First-principles data

PBEsol predicts that cubic VZn7 (Fm-3m) has a density of states N(E) averaged over approximately EF ± 0.4 eV of 0.429 states/eV per atom.
PET-OMat-S (machine-learned potential) gives TaV3Co4Si4 (Pm) (remark: without LO-TO splitting) a top zone-centre optical mode of 455 cm^-1.
MACE-MPA-0 (machine-learned potential) gives monoclinic HfMnO4 (P2_1/c) a bulk modulus K of 167 GPa.
PBEsol predicts that trigonal Pd5Cu4Ge2Sb (P3m1) has a V/N of 14 Å³/atom.
MACE-MPA-0 (machine-learned potential) gives orthorhombic AlB4As5 (Imm2) a V/N of 15 Å³/atom.
PBEsol predicts that cubic Ni8N (Fm-3m) (+1.5% uniaxial strain parallel to [001]) has a net spin moment of 0.3 μ_B/atom.
PBEsol+D3(BJ) gives C20H8S2 (P21/c) (at 4 GPa) a calculated minimum direct band gap of 2.001 eV.
r2SCAN gives monoclinic Y6Cu6InGe2 (C2/m) (under 15 GPa) a maximum distance from Ge to its first-shell neighbors of 2.566 Å and a volumetric strain of -13.19 %.
SevenNet-0 (machine-learned potential) predicts that tetragonal Zr5Te4 (I4/m) (+0.8% biaxial strain parallel to (001)) has a strain energy of 0.702 meV atom⁻¹ and an average in-plane stress (tensile positive) of 0.648 GPa.
vdW-DF-C09 predicts that tetragonal CdZr2Mo (P4/mmm) has a density of states N(E) averaged over approximately EF ± 0.2 eV of 0.845 states/eV per atom.
TM predicts that trigonal VSn2PtS8 (P-3m1) (cell parameters taken from VSn2PtSe8) has a calculated energy gap of 0.0 eV.
HSE06+D3 gives monoclinic C2H6Cd (P2_1/c) a V/N of 11 Å³/atom. As measured, it has a volume of 11.16 Å³/atom (150 K, diffraction).
r2SCAN+rVV10 predicts that tetragonal CoCu3 (P4/nmm) (remark: doubtful) has a maximum spin magnetic moment on a single atom of 1.791 μ_B.
rMGGAC gives tetragonal WCr2PtC (P4/mmm) (+1% biaxial strain parallel to (001)) a net spin moment of 0.0 μ_B/atom.
r2SCAN predicts that tetragonal TaNb (I4_1/amd) has a unit-cell edge length a of 4.671 Å, a c-axis length of 6.612 Å, a ρ of 12.61 g/cm3 and a mean nearest-neighbor separation of 2.861 Å.
r2SCAN predicts that tetragonal MgCo2B2 (I4/mmm) (remark: without LO-TO splitting) has a top zone-centre optical mode of 579 cm^-1.
PBEsol predicts that K2UO4 (I4/mmm) (+3% biaxial strain in the (100) plane) has a static k value of 15.
r2SCAN gives InAlS2Se (Cmc21) (remark: doubtful: it includes the strain energy of another functional's geometry) an enthalpy of formation of -1.0 eV/atom.
G0W0+BSE predicts that tetragonal Sr2ZrTiO6 (P4/mmm) has a R(589 nm) of 14.88 % and a refractive index at 589 nm of 2.256.
r2SCAN predicts that Cd4SeSPo2 (Aem2) has an enthalpy of formation of -0.6 eV/atom.
r2SCAN gives cubic SrMnGa3 (Pm-3m) a bulk modulus K of 58 GPa.
r2SCAN predicts that rhombohedral Ag2ScAlO4 (R-3m) has an electron band mass of 0.53 m_e.
PBEsol predicts that tetragonal Tl2CoSnTe4 (I-42m) has a density of states N(E) averaged over approximately EF ± 0.4 eV of 0.517 states/eV per atom and a maximum spin magnetic moment on a single atom of 1.892 μ_B.
rVV10 predicts that orthorhombic C2Cl4N3P (Cmcm) (under 1 GPa) (remark: doubtful) has an electron band mass of 3.04 m_e.
PBEsol gives rhombohedral Mn5Ga2C3 (R-3m) a V/N of 10 Å³/atom.
r2SCAN gives trigonal V3WSi2C6 (P3m1) (P3m1 ordering, 33% unlike pairs) (remark: doubtful: the average over energy may be far from the value at the Fermi level itself, and can even change the other way) a density of states N(E) averaged over approximately EF ± 0.4 eV of 0.460 states/eV per atom.
HSE06 gives tetragonal SiSn (I-4) a calculated minimum direct band gap of 1.464 eV.
PBEsol predicts that rhombohedral Ni4In3Sn3Sb2 (R3m) has a V/N of 20 Å³/atom.
r2SCAN predicts that antifluorite dimagnesium germanide (Fm-3m) (-1% biaxial strain parallel to (111)) has a calculated minimum direct band gap of 1.745 eV. As measured, unstrained Mg2Ge (fluorite, Fm-3m) has a smallest direct gap of 1.6 eV (Γ15 to Γ1 transition, from optical spectra).
PET-OMAD-S (machine-learned potential) predicts that trigonal K2MgCoH6 (P-3m1) has a V/N of 14 Å³/atom.
r2SCAN+D3(BJ) gives rhombohedral CBrAs (R3m) (-1.5% biaxial strain parallel to (0001)) a mh* (harmonic average over directions) of 1.014 m_e, a strain energy of 0.724 meV atom⁻¹ and an average in-plane stress (tensile positive) of -0.272 GPa.
SevenNet-l3i5 (machine-learned potential) predicts that orthorhombic sodium metaantimonate (NaSbO3) (Cmcm) (under uniaxial strain of +2% in the [010] direction, other dimensions fixed) has a strain energy of 3.758 meV atom⁻¹ and a longitudinal stress in uniaxial tension (+) or compression (−) of 4.913 GPa.